Simulation summary

crystal	space group	system	method	remark	result	experiment
PtTe	R-3m, #166	uniaxially strained by +3% along [1-100]	DFT-LDA	-	theoretical band gap 0.00 eV	unstrained PtTe (R-3m): band gap = 0 eV (a metal, no gap)
CrTiHfN₃	I4mm, #107	+2.25% shear, axes [110] and [001]	GGA-PBE	-	DOS within ~0.2 eV of E_F 0.382 states/eV per atom; spin polarization near the Fermi level -0.98 %; largest atomic spin magnetic moment 2.672 μB; E_strained − E_unstrained 2.011 meV atom⁻¹; shear stress σ_s 2.812 GPa	-
CoFe	Cm	+1.6% uniaxial strain along [100]	DFT-LDA	-	magnetic moment per atom 2.21 μB per atom	unstrained CoFe (ordered CsCl type, Pm-3m): saturation moment per atom = 2.5 μB (298 K, atomically ordered, approximate value)
Cd3Al2O6	R3m	-	GGA-PBEsol	-	E_form -1.79 eV per atom	-
Zr3WRu2Si3	Amm2	-	GGA-PBE	-	DOS within ~0.2 eV of E_F 0.391 states/eV per atom	-
Ta₅Al₂C₃	R-3m, #166	-	GGA-PBEsol	-	DOS within ~0.2 eV of E_F 0.199 states/eV per atom	-
BiS₂	C2/m, #12	-	PBE+D3(BJ)	-	E_form -0.44 eV per atom	-
CdSnGe₂O₄	Cm, #8	-	rev-vdW-DF2	-	electron effective mass 0.40 mₑ	-
TaVNb₂S₁₀	Cm, #8	-	PET-OMAD-S (machine-learned potential)	without LO-TO splitting	highest-frequency Γ mode without LO–TO splitting 496 cm-1	-
InBNP	P3m1, #156	pressure: 12 GPa	PET-OMat-S (machine-learned potential)	without LO-TO splitting	highest-frequency Γ mode without LO–TO splitting 995 cm-1	-
hcp Zn	-	-	GGA-PBEsol	-	DOS within ~0.2 eV of E_F 0.194 states/eV per atom	-
WO₃	Pm-3m, #221	-	GGA-PBEsol	-	volume per atom 13.7 Å^3/atom	WO3 (P21/c): volume = 13.22 Å³/atom (diffraction)
LaNiBN	P4/nmm, #129	(110) biaxial strain, ε = +1.6%	GGA-PBEsol	-	lattice constant a 3.714 angstrom; c lattice constant 7.487 angstrom; crystal density 7.154 g/cm³; average distance from each atom to its closest neighbor 1.897 angstrom; min. Ni–1NN distance 2.142 angstrom; first-shell Ni bond distance (max.) 2.142 angstrom	unstrained LaNiBN (tetragonal, P4/nmm): a = 3.725 Å
WVO₄	Cmmm, #65	without spin polarization	TPSS	-	DOS within ~0.4 eV of E_F 0.609 states/eV per atom	-
Ba2AlTaO6	P4/mmm	-	SevenNet-l3i5+D3(BJ) (machine-learned potential)	without LO-TO splitting	highest-frequency Γ mode without LO–TO splitting 687 cm-1	-
MnTe	P63/mmc	at 3 GPa	DFT-LDA	-	magnetic moment per atom 0.75 μB per atom	-
Al2PAs	P3m1	-	PET-OMAD-S (machine-learned potential)	without LO-TO splitting	highest-frequency Γ mode without LO–TO splitting 410 cm-1	-
rutile TiO₂	P4₂/mnm, #136	uniaxially strained by +0.75% along [001]	GFN1-xTB (tight binding)	-	theoretical band gap 1.48 eV	unstrained TiO2 (rutile, P42/mnm): band gap = 3.0 eV (direct)
Ge₄SSeTe₂	Pm, #6	Pm ordered phase, 17% dissimilar pairs	rev-vdW-DF2	-	volume per atom 25.1 Å^3/atom	-
Sr₂TiSnO₆	Amm2, #38	-	HSEsol	-	theoretical band gap 3.90 eV	-
W4S3Se4Te	Cm	+1.6% uniaxial strain along [010]	PBE0@PBE	-	theoretical band gap 1.91 eV	-
Zn₂SnSiO₆	R3, #146	-	GGA-PBEsol	-	volume per atom 9.9 Å^3/atom	-
LiBaGaF6	P-31c	-0.5% uniaxial strain along [0001]	GGA-PBE	-	volume per atom 15.2 Å^3/atom	-
Hf4AlGeC2	P-6m2	-	AM05	-	volume per atom 15.8 Å^3/atom	-